* chalcopyrite AgAlS₂: PBEsol, with HSE06's band energies n-type weighted mobility μn(md*/m0)^(3/2) 36 cm2/V·s, c-axis electron mobility (tetragonal, trigonal or hexagonal) 320 cm2/V·s
* NiP₂Ti in #62: DFT (r2SCAN) ωp,mid/ωp,max (principal values) 0.73, solar absorptivity of a planar surface 46 %, daylight transmittance at a film thickness of 200 nm 0.00 %, quasi-static Q_LSPR (−ε1/ε2) at 555 nm 0.00, reflectivity R(λ = 555 nm) 48 %, polarization-dependent reflectance difference (555 nm) 3 points
* CaP₂Sr₂ in #36: r2SCAN's bands fitted to HSE06's (with spin-orbit coupling) Eg used (HSE06+SOC) 2.10 eV
* As₂Mn₃O₈ in #82: r2SCAN+U magnetic moment per atom 0.13 μB/atom
* Sc3AlO in Pm-3m: linear response in r2SCAN electron-phonon coupling strength 0.41
* BaCrN2 in Cmce: DFT (r2SCAN) magnetic moment per atom 0.00 μB/atom
* ZnBe3Te4 in I-42m: r2SCAN+rVV10 magnetic moment per atom 0.00 μB/atom
* ordered InSe₀.₅S₀.₅ in #187: ensemble Monte Carlo (on r2SCAN's valleys corrected by HSE06) electron vd,max 1.39 10⁷ cm/s, field E at which electron vd reaches 90% of v_max 19 kV/cm, longitudinal electron mobility (∥ E, Monte Carlo) 1000 cm2/V·s, average energy per electron in an electric field of 20 kV/cm 0.094 eV, electron v_avg from x = 0 to 50 nm under an applied field of 20 kV/cm 1.15 10⁷ cm/s, electron drift velocity at 20 kV/cm 1.29 10⁷ cm/s
* AgCuAl2S4 in I-4: DFT (r2SCAN) shear modulus G 28 GPa, Young's modulus (Y) 76 GPa
* BiScO4 in P2/c: hybrid DFT (HSE06) calculated smallest valence-to-conduction band separation at the same k-point 2.82 eV, crystal density 7.04 g/cm³, E_hull (compound itself excluded from the hull) 54 meV per atom
* Ca₂FP in #62, temperature: 300, grain: 20: Boltzmann equation in PET-MAD, on a structure that the potential relaxed and DFT didn't off-diagonal share of the lattice thermal conductivity at room temperature in an MLIP-based BTE calculation 10.77 %, Γ_4ph/Γ_total of heat-carrying modes (300 K, BTE, ML potential) 9.6 %, thermal-conductivity-weighted median phonon mean free path at room temperature from the BTE with a machine-learning interatomic potential 8.9 nm, κ_lat (a axis, 300 K, MLIP-BTE) 3.54 W m⁻¹ K⁻¹, lattice thermal conductivity along the b axis at room temperature from the Boltzmann transport equation with a machine-learning potential 4.26 W m⁻¹ K⁻¹, κL along c at room temperature (MLIP-BTE) 2.82 W m⁻¹ K⁻¹
* InSn2S4 in Cmmm: r2SCAN+rVV10 volume per atom 23.8 A^3/atom
* Cs2TiGe3O9 in P63/m: hybrid DFT (HSE06) calculated electronic band gap 4.99 eV
* La2Te in I4/mmm: DFT (r2SCAN) ωp,mid/ωp,max (principal values) 1, solar absorptivity of a planar surface 42 %, daylight transmittance at a film thickness of 10 nm 44 %, quasi-static Q_LSPR (−ε1/ε2) at 633 nm 0.56, reflectivity R(λ = 633 nm) 59 %, polarization-dependent reflectance difference (633 nm) 11 points
* hexagonal FSY: r2SCAN+D4 crystal density 3.95 g/cm³, E_hull (compound itself excluded from the hull) 53 meV per atom; vs measured: density = 3.97 g/cm³ (hexagonal β, X-ray density)
* BeCd₃S₄ in #121: HSE06, on the structure from r2SCAN, of the electrons alone, at long wavelengths HSE06-calculated refractive-index anisotropy Δn 0.018, HSE06 refractive index 2.277
* O₄SeSiSm₂ in #57: DFT (r2SCAN) volume per atom 14.8 A^3/atom
* SbTe₄Y₅ in #139: DFT (r2SCAN) current spin polarization P (majority minus minority) 0.00 %, minimum plasma frequency over all directions 1.82 eV, plasma frequency maximized over polarization directions 4.37 eV, ρ0λ 22.1 10⁻¹⁶ Ω m², ρ × λ (best axis) 16.3 10⁻¹⁶ Ω m², ρ0λ along the worst transport axis 74.0 10⁻¹⁶ Ω m²
* BaC4O4 in I4/mcm: HSE06, with r2SCAN's spin-orbit correction calculated energy gap of the photodiode's absorbing layer 4.15 eV
* Ho3Tl4 in R-3: DFT (r2SCAN) enthalpy of formation -0.41 eV/atom
* Tb in P63/mmc, (10-10) surface: r2SCAN+rVV10 work function φ 3.36 eV; vs measured: Tb (hcp, P63/mmc): work function = 3.09 eV (photoelectric)
* Sc₃Se₄ in #65: DFT (r2SCAN) crystal density 4.69 g/cm³, E_hull (compound itself excluded from the hull) -9 meV per atom, cohesive energy of the solid 5.13 eV/atom, Fermi-level density of states 0.29 per eV per atom
* YAP (AlO₃Y): PBE0 ε∞ 3.69, lowest optical phonon frequency at Γ 130 1/cm, highest zone-centre vibrational frequency including the LO shift 771 1/cm; vs measured: electronic permittivity = 3.625 (orthorhombic distorted perovskite (Pbnm), single crystal, along b, 300 K, spectroscopic ellipsometry)
* Hf3CuO in Cmcm: DFT (r2SCAN) crystal density 12.97 g/cm³, E_hull (compound itself excluded from the hull) 31 meV per atom, cohesive energy of the solid 6.37 eV/atom, Fermi-level density of states 0.77 per eV per atom